1. CdHgSTe in R3m, (11-20) slab, t_film = 4.5 Å: DFT (r2SCAN) ionization energy 5.68 eV
2. HfAlN in Pmn21, C substituting for N, 25% C: DFT (PBE) electronic density of states near the Fermi level (within about 0.4 eV) 0.179 states/eV per atom
3. Hf7ZrC8 in C2/m: DFT (PBE) enthalpy of formation -1.00 eV/atom
4. SnGeSi2O8 in P1, Al substitutional on Si (site 2 of 2), 1 of 4 replaced: mBJ net magnetic moment of the simulation cell (spin only) 1 μ_B, maximum site-projected spin moment 0.754 μ_B
5. GaS in R3m: PBE+D3(BJ) a 3.588 Å, cell parameter along the c axis 23.02 Å, crystallographic density Dx 3.951 g cm⁻³, average distance from each atom to its closest neighbor 2.340 Å, average interlayer distance d 7.673 Å; vs observed: a = 3.601, c = 23.38 Å (3-layer polytype, powder, X-ray diffraction); GaS (hexagonal (lamellar), P63/mmc): density = 3.86 g/cm³
6. Si2CGe in Cm, neutral C vacancy, +2% biaxial epitaxial strain on (10-10) (ordered-phase indexing), 32-atom simulation cell: DFT (PBE) average outward breathing displacement of the defect's nearest neighbours -0.248 Å, maximum displacement of a host atom from its unrelaxed position 1.605 Å
7. YAl2GaN4 in P2/m: DFT-LDA directionally averaged hole effective mass (harmonic mean) 0.414 m_0
8. Mo3W3CoIr in R3: DFT (PBE) electronic density of states near the Fermi level (within about 0.4 eV) 1.125 states/eV per atom, spin polarization around the Fermi energy -6.70 %, maximum site-projected spin moment 1.029 μ_B, ΔH_mix relative to Mo6CoIr (Pm-3) and W6CoIr (Pm-3) -4.362 meV atom⁻¹
9. PbSb2O6-type calcium metaantimonate in P-31m, (11-20) slab, t_film = 5.3 Å: revTPSS (remark: doubtful: it includes the strain energy of another functional's geometry) surface energy σ 1.30 J/m2
10. titanium, (10-10) surface slab, ≈10 Å thick, Ti → Al substitution at the outermost Ti sites: DFT (PBEsol) work function Φ 4.65 eV
11. CdZn2Te3 in I-4m2, (100) slab, t_film = 11.0 Å: DFT (PBEsol) ionization energy 5.14 eV
12. CdI2-type iridium ditelluride, neutral Te vacancy, calculated in a cell of 27 atoms: DFT-LDA electronic density of states near the Fermi level (within about 0.4 eV) 0.541 states/eV per atom
13. Mg2AsI in R3m: DFT (PBEsol) (remark: doubtful) average high-frequency dielectric constant 6.376
14. L10 AgPd: MACE-MPA-0 (machine-learned potential) mean atomic volume 16.7 Å³/atom
15. Ga2SeS, sheet: PBE+D3 electron affinity 4.02 eV
16. cobalt disilicide, (110) surface slab, ≈11 Å thick, Si → Pt substitution at the outermost Si sites: RPBE electronic density of states near the Fermi level (within about 0.2 eV) 0.614 states/eV per atom
17. rutile tungsten(IV) oxide, (001) slab, t_film = 5.4 Å: DFT (PBE) average distance from each atom to its closest neighbor 1.917 Å, vertical distance between the film's topmost and bottommost nuclei 3.935 Å, shortest interatomic distance d_min 1.896 Å
18. BaNCSCl in P21/m, (010) slab, t_film = 9.1 Å: HSE06@PBE ionization energy 6.39 eV
19. Cr3MnGaAl in P4mm, (110) slab, t_film = 8.2 Å: DFT (PBEsol) (remark: doubtful) work function Φ 4.86 eV
20. Cs2PdHgI5Cl in Fmm2: revTPSS (remark: doubtful: it includes the strain energy of another functional's geometry) enthalpy of formation -0.94 eV/atom
21. hexagonal gallium monophosphide, (10-10) slab, t_film = 10.1 Å: DFT (PBE) average distance from each atom to its closest neighbor 2.338 Å, vertical distance between the film's topmost and bottommost nuclei 8.287 Å, shortest interatomic distance d_min 2.271 Å
22. YAg2 in I4/mmm: DFT-LDA a 3.630 Å, cell parameter along the c axis 8.996 Å, crystallographic density Dx 8.535 g cm⁻³, average distance from each atom to its closest neighbor 2.941 Å, shortest interatomic distance d_min 2.933 Å; vs observed: a = 3.701, c = 9.201 Å (MoSi2 type)
23. Ba3Pd6P3Sb2As in Cm: PET-OMAD-S (machine-learned potential) G_VRH 26.27 GPa, Young's modulus E in the Hill approximation 68.39 GPa, ω_max(Γ) of the simulation cell 286.7 cm^-1, ΔH_mix relative to BaPd2PAs (P4mm) and BaPd2PSb (P4mm) 4.838 meV atom⁻¹
24. Hf3ZrP4I4 in P3m1: PBE+D3(BJ) directionally averaged hole effective mass (harmonic mean) 1.067 m_0, G_VRH 24.31 GPa, Young's modulus E in the Hill approximation 58.51 GPa, single-crystal elastic constant C11 98.28 GPa, single-crystal elastic constant C12 21.42 GPa, single-crystal elastic constant C13 7.66 GPa
25. Ti2TaNbSi8 in Cm: DFT (PBEsol) a 7.051 Å, b 7.161 Å, cell parameter along the c axis 7.001 Å
26. Y2TaNbO8 in Immm: DFT (PBE) crystallographic density Dx 5.967 g cm⁻³, average distance from each atom to its closest neighbor 2.031 Å, a 6.476 Å, b 6.942 Å, cell parameter along the c axis 7.177 Å, mean nearest-neighbour (NN) distance of tantalum for a coordination number of 6 2.027 Å
27. tetragonal ferrous telluride, two-dimensional crystal, layer count 4: DFT-LDA total magnetic moment per atom 0.97 μB/atom
28. Bi2Te3 in R-3m, sheet, 2 layers: PBE+D3(BJ) ionization energy 4.98 eV; vs observed: Bi2Te3 (R-3m): ionisation energy = 5.3 eV (photoemission threshold)
29. Ni2GeSi in Pmn21: SevenNet-0 (machine-learned potential) G_VRH 31.18 GPa, Young's modulus E in the Hill approximation 87.42 GPa
30. Mo4Se3STe4, two-dimensional crystal: DFT-LDA (remark: doubtful) ionization energy 5.90 eV
31. SnPtSSe3 in P3m1, P substituting for Se (site 1 of 3), 1 in 12: PBE+D3(BJ) electronic density of states near the Fermi level (within about 0.4 eV) 0.232 states/eV per atom
32. WCoMo2 in C2/m: DFT (PBE) electronic density of states near the Fermi level (within about 0.4 eV) 0.988 states/eV per atom